First-principles data

GaAlN2 [#123] (at 20 GPa) was studied in PET-OMat-S (machine-learned potential), where its volume equals 8.5 Å³ per atom. Within PBEsol, BeZnS2 [#115] is found to have a hole mass (harmonic mean over directions) of 0.432 m_e. Within r2SCAN, HfZrCN [#123] is found to have a lowest optical phonon at the zone centre (negative if imaginary) of 184.2 cm⁻¹, a resistivity from phonons at 300 K (in the basal plane) of 14.39 μΩ cm, a resistivity from phonons at 300 K (along c) of 12.37 μΩ cm, an electron-phonon coupling constant λ of 0.487 and an electrons' mean free path at 300 K of 8.896 nm. Within PBE+D3, BaMg2Sb2 [#164] (-0.8% biaxial strain in the (0001) plane) is found to have a volume of 31.9 Å³ per atom. In the lab, unstrained BaMg2Sb2 (P-3m1) shows a volume of 31.92 Å³/atom (diffraction). epsilon-titanium(II) hydride was studied in PBE, where its resistivity times mean free path, ρλ (mean over directions) equals 15.15 10⁻¹⁶ Ω m², its resistivity times mean free path, ρλ (in the basal plane) equals 16.09 10⁻¹⁶ Ω m², its resistivity times mean free path, ρλ (along c) equals 13.56 10⁻¹⁶ Ω m², its Poisson's ratio (Hill average) equals 0.425, its longitudinal speed of sound in a polycrystal equals 6.651 km/s and its transverse speed of sound in a polycrystal equals 2.402 km/s. Within r²SCAN+rVV10, KTaSe3 [#221] is found to have a Poisson's ratio (Hill average) of 0.288, a longitudinal speed of sound in a polycrystal of 4.617 km/s, a transverse speed of sound in a polycrystal of 2.518 km/s and an elastic Debye temperature of 282.2 K. Within LDA, BaCd [#166] is found to have a volume of 34.0 Å³ per atom. Li8SeO3 [#221] was studied in RPBE (remark: doubtful: it includes the strain energy of another functional's geometry), where its energy of mixing from Li2O and Li2Se in the Fm-3m structure equals 163.7 meV/atom. CaMg2As2 [#164] was studied in PET-MAD-S 1.6 (machine-learned potential), where its volume equals 23.3 Å³ per atom. Experiment gives it a volume of 23.26 Å³/atom (diffraction). KInSe2 [I4/mcm] was studied in HSE06@PBE, where its computed band gap equals 2.58 eV. Experiment gives KInSe2 (C2/c) an optical gap of 2.71 eV (at an unstated temperature, from a Tauc plot of absorption, on a film). half-Heusler magnesium silver antimonide (at 3 GPa) was studied in PET-OMAD-S (machine-learned potential) (remark: without LO-TO splitting), where its highest zone-center phonon equals 196 cm⁻¹. Within PET-OMat-S (machine-learned potential), MgZnO2 [#187] (+2% uniaxial strain along [1-100], other dimensions held) (remark: without LO-TO splitting) is found to have a highest zone-center phonon of 463 cm⁻¹.